Q: What does GGA-PBEsol give for a neutral V vacancy in A15 V3Si (Pm-3n) (32-atom cell, Si-rich)?
A: The formation enthalpy is 1.69 eV.

Task: estimate the rev-vdW-DF2 result for a sheet of MoReS4 (Pm) (1 layer).
Answer: cleaving energy 0.47 J/m2

Task: estimate the rigid-ion Morse (force field) result for the (100) surface of SrCaTi2O6 (I-42m) (8.1 Å film).
Answer: E<sub>surf</sub> 1.56 J/m2

Q: What does RPBE give for the (010) surface plane of orthorhombic LiBC<sub>5</sub> (Amm2) (t<sub>film</sub> = 15.3 Å)?
A: The electron affinity is 5.06 eV.

Task: estimate the SevenNet-l3i5 (machine-learned potential) result for the (0001) surface plane of rhombohedral Sc<sub>2</sub>O<sub>3</sub> (scandium sesquioxide) (R-3c) (t<sub>film</sub> = 7.1 Å).
Answer: E<sub>surf</sub> 1.19 J/m2

Task: estimate the GGA-PBEsol result for the (100) surface of LaMnSi (P4/nmm) (10.0 Å film).
Answer: work function 2.88 eV
Experimentally, LaMnSi (P4/nmm) has a work function of 3.2 eV.

Task: estimate the GGA-PBEsol result for a neutral Ru vacancy in RuPdSi4 (R-3m) (24-atom cell, from the pure elements).
Answer: formation enthalpy 2.30 eV

Q: What does r²SCAN give for a ruthenium-on-tantalum substitution in monoclinic TaNbO<sub>5</sub> (Pm) (biaxially strained by +2.4% in the ordered crystal's own (001) plane, 1 out of 4)?
A: The highest spin magnetic moment among all atomic sites is 1.455 μ_B.

Q: What does GGA-PBEsol give for the (11-20) surface of CuPt-ordered InGaSb2 (R3m) (8.9 Å film)?
A: The electron affinity is 3.96 eV.

Task: estimate the HSE06@PBE result for the (110) surface plane of rutile magnesium difluoride (t<sub>film</sub> = 13.1 Å).
Answer: calculated minimum direct band gap 8.273 eV
Measurements on bulk MgF2 (P42/mnm) find an optical gap of 11.8 eV (single crystal).

Q: What does GGA-PBEsol give for the (010) surface plane of orthorhombic RhWO<sub>2</sub>S<sub>2</sub> (Cmmm) (t<sub>film</sub> = 8.0 Å)?
A: The average nearest-neighbour interatomic distance is 2.102 angstrom, the film thickness (nucleus to nucleus) is 7.534 angstrom and the minimum atomic pair distance r<sub>min</sub> is 2.034 angstrom.

Q: What does GGA-PBE give for a neutral copper interstitial in orthorhombic AlP (aluminum monophosphide) (Imm2) ((110)-oriented, in-plane biaxial strain of +0.8%, supercell size 32 atoms)?
A: The largest atomic shift in the host crystal is 0.054 angstrom.